## Ta-Mo compound Ta₄Mo₃ (C2/m, No. 12), (100) surface, 10.1 Å thick
r2SCAN+rVV10 results
remark: doubtful: it includes the strain energy of another functional's geometry
surface energy: 3.34 J/m2

## Li₈SO₃ (Pm-3m, No. 221)
optB88-vdW results
volume: 10.3 Å³/atom

## Rb₄CuSi₂O₇ (P-1, No. 2), neutral missing Rb atom (11-fold site), supercell of 28 atoms
HSE results
calculated gap between filled and empty levels: 0.108 eV
net spin moment of the cell: 1 μB
largest spin moment on one atom: 0.684 μB

## Mg-Nb-Ir compound MgNb₂Ir₂ (P4/mbm, No. 127), (100) surface, 3.8 Å thick
PBEsol+DMFT results
calculated band gap: 0.00 eV

## GeSbTe₃, sheet
GGA-PBEsol results
density of states within about 0.4 eV of the Fermi level: 0.465 states/eV per atom

## Ca-Cu-Al compound CaCu₄Al₈ (C2/m, No. 12)
r²SCAN results
density of states within about 0.4 eV of the Fermi level: 0.219 states/eV per atom

## Ru-In-Pb compound Ru₂In₃Pb (Fmmm, No. 69)
GGA-PBEsol results
remark: doubtful: the cell and its end members may not have kept one structure
energy of mixing from RuIn2 and RuPb2 in the P4/mmm structure: 17.97 meV/atom

## ordered CsCl₀.₇₅Br₀.₂₅ (Pm-3m, No. 221)
DFT-LDA results
calculated widest gap near the Fermi level: 4.299 eV
calculated gap between filled and empty levels: 4.299 eV

## MgSnGe₂O₆ (R3, No. 146)
rVV10 results
remark: without LO-TO splitting
top optical phonon: 591 cm-1

## Ca-Ga-Al compound Ca₂Ga₂Al₅ (P4/mmm, No. 123), neutral Ga antisite on the Al site (10-fold site), 36-site supercell, all Δμ = 0 relative to the elemental phases
r²SCAN results
defect formation energy: -0.08 eV

## Ca2In8Ga (Cmmm), Sn substituting for In (site 3 of 3), 1 in 24
GGA-PBEsol results
substitution energy: -0.01 eV

## chromium arsenide CrAs₂ (C2/m, No. 12), (100) surface, 3.8 Å thick
rev-vdW-DF2+SOC results
net moment: 0.64 μB/atom

## L10 AuCu (P4/mmm, No. 123)
r2SCAN+rVV10 results
density of states within about 0.4 eV of the Fermi level: 0.280 states/eV per atom

## SnSiS3 (R3c)
rev-vdW-DF2 results
remark: doubtful
mean electron mass: 0.79 m_e

## Ag₂CuPO₄ (P1, No. 1), neutral missing Cu atom, 32-site supercell, all Δμ = 0 relative to the elemental phases
MACE-MPA-0 (machine-learned potential) results
defect formation energy: 0.27 eV

## Sr-Pd compound Sr₂Pd (I4/mcm, No. 140)
HSE results
calculated band gap: 0.00 eV

## V3GaO8 (P1), Se substituting for O (site 6 of 8), 1 in 24
GGA-PBEsol results
net spin moment of the cell: 6 μB
largest spin moment on one atom: 0.911 μB

## half-Heusler NiMnSb (F-43m)
GGA-PBEsol results
lattice constant a: 5.819 Å
measured: a = 5.913 Å (diffraction)

## Pt-Cu compound Pt₅Cu (Pm, No. 6)
r²SCAN results
density of states within about 0.4 eV of the Fermi level: 1.314 states/eV per atom

## K₂BeGeCl₆ (R3, No. 146)
MACE-MPA-0 (machine-learned potential) results
remark: doubtful: it relaxed to a cell whose proportions differ from the given one's by over 8%
energy of formation: -1.60 eV/atom

## Fe-Pt compound Fe₂Pt₃ (Fdd2, No. 43), (010) surface, 9.7 Å thick
HSE results
remark: doubtful: the cells may differ in a second way, such as a distortion that only some of them made, so their differences needn't come from the stated change
density of states within about 0.2 eV of the Fermi level: 0.361 states/eV per atom
spin polarisation near the Fermi level: -28.59 %
largest spin moment on one atom: 3.643 μB

## FrLuS2, (11-20) film, about 8 Å thick (on the ordered crystal's own axes), with Rb for the outermost Fr
GGA-PBEsol results
electron affinity: 2.13 eV

## Al₇P₃As₃Sb (Imm2, No. 44), neutral missing P atom (site 1 of 3), supercell of 28 atoms
r2SCAN+rVV10 results
calculated gap between filled and empty levels: 0.000 eV

## Sb₂SeTe₂ (P2/m, No. 10)
PET-OMat-S+D3(BJ) (machine-learned potential) results
shear modulus (Hill average): 18.79 GPa
Young's modulus (Hill average): 46.79 GPa
Poisson's ratio (Hill average): 0.245